Computed values

Q: What does PBE+D3(BJ) give for InGaSeTe (space group R3m) (-1.5% biaxial strain in the (0001) plane) (remark: without LO-TO splitting)?
A: The highest zone-center phonon is 256 cm-1.

Task: estimate the GGA-PBEsol result for Sc3YAl2N6 (space group C2/m) (remark: without LO-TO splitting).
Answer: highest zone-center phonon 644 cm-1

Q: What does PET-OMAD-S (machine-learned potential) give for TaNbRu2 (space group P4/mmm) (remark: without LO-TO splitting)?
A: The highest zone-center phonon is 215 cm-1.

Task: estimate the GGA-PBEsol result for MnZn3 (space group Pm-3m) (remark: not the ground state; without LO-TO splitting).
Answer: highest zone-center phonon 248 cm-1

Task: estimate the GGA-PBEsol result for Na2Be2O3 (space group P2_1/c) (+3.38% shear deformation between [001] and [010]) (remark: without LO-TO splitting).
Answer: highest zone-center phonon 824 cm-1

Task: estimate the GGA-PBEsol result for rock salt RbBr (space group Fm-3m) (remark: without LO-TO splitting).
Answer: highest zone-center phonon 86 cm-1
As measured, RbBr (Fm-3m) has a highest zone-centre phonon of 88 cm⁻¹ (film, far-infrared transmission).

Q: What does GGA-PBEsol give for a 2D sheet of Ta3NbS8 (remark: without LO-TO splitting)?
A: The highest zone-center phonon is 390 cm-1.

Task: estimate the PET-MAD-S 1.6 (machine-learned potential) result for Sc2InN3 (space group I4/mmm) (-1.5% equibiaxial strain in (001), other strain components zero) (remark: without LO-TO splitting).
Answer: highest zone-center phonon 584 cm-1

Q: What does GGA-PBEsol give for HfC (space group Fm-3m) (cell parameters taken from TiC) (remark: without LO-TO splitting)?
A: The highest zone-center phonon is 661 cm-1.

Q: What does AM05 give for alpha-CsCl (remark: without LO-TO splitting)?
A: The highest zone-center phonon is 75 cm-1.
When CsCl (Pm-3m) is measured, the highest zone-centre phonon is 101 cm⁻¹ (film, far-infrared transmission).

Q: What does RPBE give for NaCuSe (space group P4/nmm) (-1.2% uniaxial deformation along [110]) (remark: without LO-TO splitting)?
A: The highest zone-center phonon is 187 cm-1.

Task: estimate the SevenNet-l3i5+D3(BJ) (machine-learned potential) result for MgCdHf2O6 (space group R3) (remark: without LO-TO splitting).
Answer: highest zone-center phonon 660 cm-1

Task: estimate the PET-OMAD-S (machine-learned potential) result for Ta6ZrC7 (space group Immm) (remark: without LO-TO splitting).
Answer: highest zone-center phonon 670 cm-1

Q: What does GGA-PBEsol give for AlB2-type MoB2 (remark: doubtful: differences from other cells or methods may come from unequal k-meshes, smearings or other settings; without LO-TO splitting)?
A: The highest zone-center phonon is 847 cm-1.

Q: What does SevenNet-0 (machine-learned potential) give for KYTi2O6 (space group Amm2) (remark: without LO-TO splitting)?
A: The highest zone-center phonon is 722 cm-1.

Q: What does PET-OMat-S (machine-learned potential) give for NaGdO2 (space group I4_1/amd) (biaxial ε∥ = +1%, (001) plane) (remark: without LO-TO splitting)?
A: The highest zone-center phonon is 395 cm-1.